How well do first-principles methods describe 2H-NbSe2 (P63/mmc)?

C12
- calculated, r²SCAN+rVV10: 52.2 GPa
- calculated, r²SCAN+D3(BJ): 52.57 GPa
- calculated, rVV10: 46.99 GPa
- calculated, vdW-DF-C09: 51.48 GPa
- lab: 14 GPa

C13
- calculated, rVV10: 13.85 GPa
- calculated, vdW-DF-C09: 13.47 GPa
- calculated, r²SCAN+rVV10: 11.3 GPa
- calculated, r²SCAN+D3(BJ): 9.91 GPa
- lab: 31 GPa

Volume
- calculated, HSE06+D3(BJ): 20.53 Å³/atom
- calculated, r²SCAN+D4: 22.63 Å³/atom
- calculated, optB88-vdW: 22.76 Å³/atom
- calculated, optB86b-vdW: 21.52 Å³/atom
- calculated, BEEF-vdW: 24.11 Å³/atom
- calculated, PBE+D3(BJ): 20.6 Å³/atom
- calculated, rVV10: 23.05 Å³/atom
- calculated, r²SCAN: 23.51 Å³/atom
- calculated, GFN1-xTB (tight binding): 17.77 Å³/atom
- calculated, rev-vdW-DF2: 22.12 Å³/atom
- calculated, r²SCAN+rVV10: 22.49 Å³/atom
- calculated, r²SCAN+D3(BJ): 22.29 Å³/atom
- calculated, LDA: 20.85 Å³/atom
- calculated, SCAN+rVV10: 22.44 Å³/atom
- lab: 21.44 Å³/atom (diffraction)